Computed values

tetragonal ordered Ge0.5Si0.5O2 in I4_1md, point defect Sn_Ge, 1/6 substitution by MACE-MPA-0 (machine-learned potential) => substitutional energy 1.0 eV
GaAlN2 in P3m1, (11-20) surface, 9.4 Å film by PBEsol => IP 5.9 eV
CuPt-ordered In0.5Al0.5P in R3m, -2.4% biaxial strain in the (0001) plane ({111} of the parent cubic lattice) by PBEsol => calculated maximum gap around the Fermi energy 0.981 eV, calculated ε(lowest unoccupied) − ε(highest occupied) 0.981 eV [expt.: In0.5Al0.5P (alloy, F-43m): smallest direct gap = 2.61 eV (film, 6e+17 carriers per cm³, p-type cladding layer in laser structure, photoreflectance)]
rhombohedral ordered AlP0.2As0.6Sb0.2 (11-20) in R3m, 4.0 Å thick layer by PBEsol => IP 5.6 eV
HfSSe in C2/m, sheet, 3 layers by rev-vdW-DF2 => electron band mass 0.34 m_e
B2 ClK (110), 16.3 Å thick layer by MS2 (remark: doubtful: it includes the strain energy of another functional's geometry) => surface energy per unit area 0.2 J/m² [expt.: ClK (Fm-3m): surface energy = 0.11 J/m² (298 K)]
Mo2S3Se in Cm, sheet, 2 layers by LDA => calculated bandgap energy 1.0 eV [expt.: Mo2S3Se (alloy, P63/mmc): optical gap = 1.79 eV (1 layer, photoluminescence)]
Os in P63/mmc, under +1.5% of biaxial strain in the (0001) plane by PBE => DOS within ~0.4 eV of E_F 0.587 states/eV per atom
orthorhombic GaLiS2 (100), 16.4 Å thick layer by r2SCAN => CBM depth below vacuum 3.4 eV
hcp La (0001), 6.0 Å thick layer by MACE-MPA-0 (machine-learned potential) => surface energy per unit area 0.5 J/m²
monoclinic CCr2NNb2 (010) in P2_1/m, 4.6 Å thick layer by MACE-MPA-0 (machine-learned potential) => surface energy per unit area 2.7 J/m²
tetragonal PbSe5Sn4 (110) in I4/mmm, 9.0 Å thick layer by rVV10 => calculated bandgap energy 0.2 eV
rhombohedral In (10-11) in R-3m, 11.5 Å thick layer by r2SCAN+D3(BJ) (remark: doubtful: it includes the strain energy of another functional's geometry) => surface energy per unit area 0.5 J/m² [expt.: In (I4/mmm): mean surface energy = 0.674 J/m² (high temperature, near melting point)]
Sr3CuFe2O6 in P4/mmm, neutral Sr vacancy (site 2 of 2), 48-atom cell, from the pure elements by PBEsol => defect formation enthalpy ΔH_f 5.7 eV
orthorhombic MoSi6VW in Fmm2 by PBEsol => DOS within ~0.2 eV of E_F 0.330 states/eV per atom
tetradymite-type Sb2SeTe2, point defect V_Sb (q = 0), 35-atom supercell by PBE+D3(BJ) => avg. 1NN radial relaxation around the defect (+ outward, − inward) -0.017 Å, maximum displacement of a host atom from its unrelaxed position 0.097 Å
hexagonal Si2Ta (0001), 13.2 Å thick layer by LDA (remark: doubtful: it includes the strain energy of another functional's geometry) => surface energy per unit area 2.8 J/m²
monoclinic AlGaIn3N8Y3 in Cm by revPBE (remark: doubtful: it includes the strain energy of another functional's geometry) => enthalpy of formation -0.4 eV per atom
trigonal PtSe8Sn3 in P-3m1, point defect V_Se (q = 0) (site 3 of 4), 36-atom supercell by r2SCAN+rVV10 => avg. 1NN radial relaxation around the defect (+ outward, − inward) 0.007 Å, maximum displacement of a host atom from its unrelaxed position 0.116 Å
trigonal AlGa3In2N6 in P3m1, point defect V_In (q = 0) (site 1 of 2), 36-atom supercell by r2SCAN+D4 => calculated maximum gap around the Fermi energy 0.236 eV, calculated ε(lowest unoccupied) − ε(highest occupied) 0.236 eV
cubic SrZn13 in Fm-3c, point defect V_Zn (q = 0) (12-fold site), Zn-rich case, periodic cell with 28 atoms by PET-OMAD-S (machine-learned potential) => defect formation enthalpy ΔH_f 0.2 eV
cubic MnRh (110) in Pm-3m, 12.7 Å thick layer by PW91 (remark: doubtful: it includes the strain energy of another functional's geometry) => surface energy per unit area 2.1 J/m²
rhombohedral ordered Ge0.7Si0.3 in R3m, point defect V_Ge (q = 0) (site 4 of 7), Ge-rich case, periodic cell with 30 atoms by PBEsol (remark: doubtful: it includes the strain energy of another functional's geometry) => defect formation enthalpy ΔH_f 2.7 eV
rhombohedral ordered Ga0.5Al0.5P in R3m by PET-OMAD-S (machine-learned potential) => elastic constant C44 38.15 GPa